Computed values

Within DFT (r2SCAN), InSc5N6 in Cm, monoclinic is found to have a cell volume per atom of 14 Å³ per atom.
RbF in Fm-3m, cubic (lattice fixed to that of CsF) was studied in DFT (PBE), where its theoretical lowest direct bandgap equals 5.030 eV. Measurements on unstrained RbF (Fm-3m) find a band gap of 10.3 eV.